DFT results

Ni3Pt4Cu (P4/mmm), at 10 GPa
functional: HSE06
remark: doubtful
volume: 13.0 Å³ per atom

Si (C2/m)
functional: LDA
volume: 20.3 Å³ per atom
experimental value: Si (Fd-3m): volume 20.02 Å³/atom (298 K, diffraction)

YPd2Bi (#221)
functional: SevenNet-0 (machine-learned potential)
volume: 21.7 Å³ per atom

TaNb3Pt2Si4 (#8)
functional: r2SCAN
volume: 15.2 Å³ per atom

TaTiCo4Al2 (#123)
functional: OFR2
volume: 12.4 Å³ per atom

Ba3In2Bi4 (#12), +0.5% [001] uniaxial strain
functional: PBEsol
volume: 37.2 Å³ per atom

Ag4Cl2IBr (#82)
functional: PBEsol
volume: 28.3 Å³ per atom

CBr4N2S3 (#33), external pressure of 3 GPa
functional: PET-OMAD-S+D3(BJ) (machine-learned potential)
volume: 18.9 Å³ per atom

SnCl2 (tin dichloride) (#225)
functional: vdW-DF-cx
volume: 26.8 Å³ per atom
experimental value: SnCl2 (Pnma): volume 26.49 Å³/atom (diffraction)

C2H18CdN2O12S2 (P-1), +1.6% biaxial strain in the (001) plane
functional: rVV10
remark: doubtful: the cell isn't fully relaxed
volume: 9.3 Å³ per atom
experimental value: unstrained C2H18CdN2O12S2 (P-1): volume 9.09 Å³/atom (293 K, diffraction)

LaMn2SiN (#63), -0.75% [100] uniaxial strain
functional: r2SCAN
volume: 16.0 Å³ per atom

Ta2Cd (I4/mmm)
functional: PET-OMat-S (machine-learned potential)
volume: 19.1 Å³ per atom